InSbSe3, atomically thin sheet by DFT (r2SCAN) (remark: doubtful) → CBM depth below vacuum 5.15 eV
α-BiFeO3, under 5 GPa by DFT (PBE) → average volume per atom 12.2 Å^3/atom; vs experimental value: BiFeO3 (R3c) at ambient pressure: volume = 12.47 Å³/atom (295 K, diffraction)
zirconium titanium cobalt arsenide (ZrTiCo2As2) (P-4m2) by DFT (PBEsol) → direction-averaged hole mass mh (harmonic mean) 1.099 m_e, VRH shear modulus G 92.75 GPa, modulus of elasticity (Hill average) 236.1 GPa, elastic modulus C11 298.3 GPa, elastic modulus C12 112.5 GPa
Sn5Ge3 (P-43m), +2.4% biaxial strain in the (001) plane by DFT (PBEsol) → density of states within about 0.2 eV of the Fermi energy 0.082 states/eV per atom, elastic strain energy 7.638 meV per atom, average in-plane stress (tensile positive) 1.684 GPa
zirconium tin selenide (ZrSnSe4) (P2/m), -1.5% biaxial strain parallel to (100) by PBE+D3(BJ) → longest Se–neighbour distance in the first coordination sphere 2.786 Å, ε⊥ (normal to the (100) plane) 1.478 %
RbVCl3 (P63/mmc), +0.75% biaxial strain in the (0001) plane by DFT (PBE) → average volume per atom 27.9 Å^3/atom; vs experimental value: unstrained RbVCl3 (P63/mmc): volume = 25.77 Å³/atom (diffraction)
hafnium zirconium nitride (Hf2Zr3N5) (I4/mmm) by MACE-MPA-0 (machine-learned potential) → VRH shear modulus G 126.4 GPa, modulus of elasticity (Hill average) 326.6 GPa, elastic modulus C11 420.6 GPa, elastic modulus C12 217.5 GPa, elastic modulus C13 146.5 GPa, elastic modulus C33 491.9 GPa
Cu2ZnSiTe4 (I-42m) by PBE+D3 → calculated band gap 0.27 eV; vs experimental value: band gap = 1.47 eV (tetragonal)
strontium titanium oxide (SrTiO3) (R3m) by GW (G0W0 from LDA) → calculated band gap 3.54 eV; vs experimental value: SrTiO3 (Pm-3m): band gap = 3.2 eV (powder, photoelectrochemical photocurrent spectrum)
Si6C5Ge (P3m1) by PET-OMAD-S (machine-learned potential) (remark: doubtful: it includes the strain energy of another functional's geometry) → enthalpy of formation -0.07 eV atom⁻¹
AlN (F-43m), +2% biaxial strain in the (111) plane, other dimensions held by DFT (PBE) (remark: without LO-TO splitting) → highest optical phonon frequency at Γ 612 cm-1; vs experimental value: AlN (F-43m): highest zone-centre phonon = 646 cm⁻¹ (film, infrared spectroscopic ellipsometry)
hexagonal BN by DFT-LDA (remark: doubtful) → direction-averaged hole mass mh (harmonic mean) 0.916 m_e
BaPbPI (Pmm2) by vdW-DF-cx (remark: doubtful: the gap is so narrow that the bands may be crossed or inverted) → calculated lowest direct band-gap energy E_dir 0.804 eV
Mo4S3Te5 (Pm), +1.5% biaxial strain parallel to (001) by PBE+D3(BJ) → a 5.856 Å, b lattice parameter 3.404 Å, c-axis lattice parameter 13.43 Å, mass per unit volume 6.941 g/cm^3, ⟨dNN⟩ 2.537 Å, shortest center-to-vertex distance in the Mo coordination polyhedron 2.394 Å
defect chalcopyrite CdIn2Te4 (I-4) by DFT-LDA (remark: doubtful) → εs 13.8
zinc-blende BP (F-43m), -1.5% uniaxial strain along [111], other dimensions held by DFT (PBEsol) → εs 9.5; vs experimental value: unstrained BP (zincblende, F-43m): static permittivity = 11 (300 K)
tungsten vanadium nitride (W4VN5) (I4/m), under 3 GPa by DFT (PBEsol) (remark: doubtful) → density of states within about 0.2 eV of the Fermi energy 0.538 states/eV per atom, maximum spin magnetic moment on a single atom 1.720 μ_B
Al2SiO5 (Pnnm) by DFT (PBE) → calculated lowest direct band-gap energy E_dir 4.838 eV; vs experimental value: band gap = 9.2 eV (andalusite, 300 K, normal-incidence specular reflectance)
delta′-NbN by DFT (PBEsol) → average volume per atom 10.6 Å^3/atom; vs experimental value: volume = 10.55 Å³/atom (diffraction)
CaZnCl4, sheet, +0.75% biaxial strain in its plane by HSE06@PBE → ionisation energy 8.96 eV
strontium lanthanum gallium oxide (SrLaGaO4) (I4mm) by vdW-DF-cx → direction-averaged hole mass mh (harmonic mean) 2.314 m_e
ZrMoWTiO8 (Pm) by DFT (PBE) (remark: doubtful) → maximum spin magnetic moment on a single atom 0.740 μ_B
Te (Pm-3m), +0.75% biaxial strain parallel to (110) by DFT (PBE) → density of states within about 0.2 eV of the Fermi energy 0.596 states/eV per atom, elastic strain energy 0.924 meV per atom, average in-plane stress (tensile positive) 0.462 GPa
TiSiO4 (C2) by DFT (r2SCAN) (remark: doubtful) → direction-averaged hole mass mh (harmonic mean) 1.691 m_e
Fe-Co-Ni compound Fe3Co2Ni (Cmmm), under uniaxial strain of -1.5% in the [010] direction by DFT (PBE) → a 3.867 Å, b lattice parameter 11.52 Å, c-axis lattice parameter 3.081 Å, mass per unit volume 8.327 g/cm^3, ⟨dNN⟩ 2.456 Å, shortest center-to-vertex distance in the Co coordination polyhedron 2.441 Å
CsAgH4SO5 (Cm) by DFT (PBE) → me* 1.05 m_e
W-Mo compound W3Mo (R-3m), +2.4% biaxial strain parallel to (11-20) by DFT (r2SCAN) → density of states within about 0.2 eV of the Fermi energy 0.442 states/eV per atom, average Fermi velocity 7.791 10⁵ m/s, elastic strain energy 28.80 meV per atom, average in-plane stress (tensile positive) 11.57 GPa
barium strontium titanium oxide (BaSrTi2O6) (P4mm), (001) in-plane biaxial strain of +3%, no out-of-plane cell relaxation by PBE0 → calculated lowest direct band-gap energy E_dir 4.304 eV; vs experimental value: BaSrTi2O6 (alloy, Pm-3m): smallest direct gap = 3.96 eV (film, optical transmittance)
cobalt ruthenium silicide (CoRu3Si8) (Pm-3m) by PET-OMat-S (machine-learned potential) → VRH shear modulus G 43.72 GPa, modulus of elasticity (Hill average) 119.8 GPa, elastic modulus C11 194.5 GPa, elastic modulus C12 132.6 GPa, elastic modulus C44 55.09 GPa
Zn2SeTe (R3m), +1.5% biaxial strain parallel to (0001) by DFT (PBEsol) → elastic strain energy 3.593 meV per atom, average in-plane stress (tensile positive) 1.612 GPa
ScBN2 (Pmm2) by rev-vdW-DF2 → calculated band gap 0.31 eV
Sr2RuSnO6 (I4/m), -0.5% biaxial strain in the (100) plane by MACE-MPA-0 (machine-learned potential) (remark: not the ground state) → average volume per atom 13.2 Å^3/atom